- Zr16AlY15O56 in No. 166: DFT-r2SCAN volume 13.1 Å³/atom
- hausmannite (trimanganese tetroxide): r2SCAN+U+rVV10 volume 11.2 Å³/atom; vs measured: volume 11.21 Å³/atom (diffraction)